1. Co-Cu-Al compound Co₃CuAl₃ (#160), uniaxial ε_[0001] = +3%, ε⊥ = 0: r2SCAN density of states within about 0.2 eV of the Fermi level 0.572 states/eV per atom, spin polarisation near the Fermi level -48.06 %, largest spin moment on one atom 2.013 μB
2. Ga3Al2N4Sb (Cm), +1% biaxial strain in the (001) plane: PBEsol longest distance from N to its first shell of neighbours 2.062 Å, strain normal to the (001) plane -1.008 %
3. VS₂ (vanadium sulfide) (#42): LDA (VWN) magnetic moment 0.00 μB per atom
4. P1 Sn1 Te3 (#148): PBEsol+D3 density of states within about 0.2 eV of the Fermi level 0.145 states/eV per atom
5. Al1 Ba2 P1 Si1 (#11): HSE06 theoretical band gap 0.68 eV
6. N4 Nb3 O6 Zr3 (#38): MS-B86bl (remark: doubtful: it includes the strain energy of another functional's geometry) formation energy -2.05 eV per atom
7. Ge2 Se1 Sn2 Te3 (#12): SCAN (remark: doubtful: it includes the strain energy of another functional's geometry) formation energy -0.14 eV per atom
8. Pt-Cu compound Pt₄Cu₃ (#146), uniaxial strain ∥ [1-100]: -1%: MEAM (force field) energy relative to the unstrained cell 0.627 meV/atom, uniaxial stress, positive in tension -1.464 GPa
9. La₃Ni₂S₆ (lanthanum nickel sulfide) (#139): PET-MAD-S 1.6 (machine-learned potential) (remark: without LO-TO splitting) highest zone-center phonon 298 cm⁻¹
10. MnN (I4/mmm): r2SCAN+SOC theoretical band gap 0.00 eV
11. Eu2H3Cl (P-3m1): HSE06 theoretical band gap 1.40 eV
12. In₅GaSe₈ (indium gallium selenide) (#82): r2SCAN density of states within about 0.4 eV of the Fermi level 0.257 states/eV per atom
13. Ti3Si5C8 (P3m1): sX-LDA theoretical band gap 1.26 eV
14. 9R-BaRuO₃, uniaxial ε_[1-100] = +1.5%, ε⊥ = 0: r2SCAN theoretical band gap 0.00 eV
15. Sn₃Si₂ (tin silicide) (#166): PBEsol density of states within about 0.2 eV of the Fermi level 0.068 states/eV per atom
16. V-Cu-Ga compound VCuGa₂ (#123): N12 elastic constant C13 105.2 GPa, elastic constant C33 229.1 GPa, elastic constant C44 82.43 GPa, Poisson's ratio (Hill average) 0.272, longitudinal speed of sound in a polycrystal 5.609 km/s, transverse speed of sound in a polycrystal 3.139 km/s
17. Ti-Nb-Fe-Ru compound Ti₆Nb₃FeRu₂ (#65), uniaxial strain ∥ [100]: -3%: HSE06 theoretical band gap 0.00 eV
18. Mg-Mn-Rh compound MgMnRh₂ (#166): PBEsol density of states within about 0.4 eV of the Fermi level 0.674 states/eV per atom, shear modulus (Hill average) 75.22 GPa, Young's modulus (Hill average) 196.1 GPa, elastic constant C11 290.9 GPa, elastic constant C12 115.2 GPa, elastic constant C13 92.86 GPa
19. BaCu₂O₂ (barium copper oxide) (#141), uniaxial strain ∥ [100]: +1%: r2SCAN volume 16.6 Å³ per atom; vs lab value: unstrained BaCu2O2 (I41/amd): volume 16.48 Å³/atom (diffraction)
20. Ir-Rh-Pt compound Ir₂Rh₃Pt₂ (#12): r2SCAN density of states within about 0.2 eV of the Fermi level 1.296 states/eV per atom
21. α-AgSbS2 (C2/c), +2.4% biaxial strain in the (100) plane: r2SCAN hole mass (harmonic mean over directions) 1.056 m_e, energy relative to the unstrained cell 2.680 meV/atom, mean in-plane stress, positive in tension 0.751 GPa
22. Y₂Pd₃ZnSi₄ (yttrium palladium zinc silicide) (#115), under biaxial strain of -1% in the (001) plane: r2SCAN strain normal to the (001) plane 1.729 %
23. Ru-Pt compound Ru₂Pt (#164), P = 20 GPa: vdW-DF-C09 theoretical band gap 0.00 eV
24. fcc Ar, P = 3 GPa: rVV10 (remark: doubtful) hole mass (harmonic mean over directions) 1.560 m_e
25. β-tridymite SiO₂, shear strain of +1.2% between the [1-100] and [0001] directions: BLYP (remark: doubtful) hole mass (harmonic mean over directions) 1.499 m_e
26. BeNi₂Si (beryllium nickel silicide) (#123): r2SCAN volume 9.8 Å³ per atom
27. Cl2 O1 (#141), P = 2 GPa: vdW-DF2 volume 20.3 Å³ per atom
28. Sc2VAsO8 (I-4): AM05 formation energy -2.50 eV per atom
29. Ge1 Hg1 K2 Se4 (#121): MACE-MPA-0+D3(BJ) (machine-learned potential) formation energy -0.75 eV per atom
30. W-Ru-Co-Cu compound W₄Ru₂CoCu (#38), uniaxial strain ∥ [001]: +1%: r2SCAN (remark: doubtful) energy relative to the unstrained cell 1.380 meV/atom
31. La₃YBiSb₃ (lanthanum yttrium bismuth antimonide) (#38): r2SCAN formation energy -1.44 eV per atom
32. Co-Ni-Cu compound Co₂NiCu₅ (#12): r2SCAN magnetic moment 0.51 μB per atom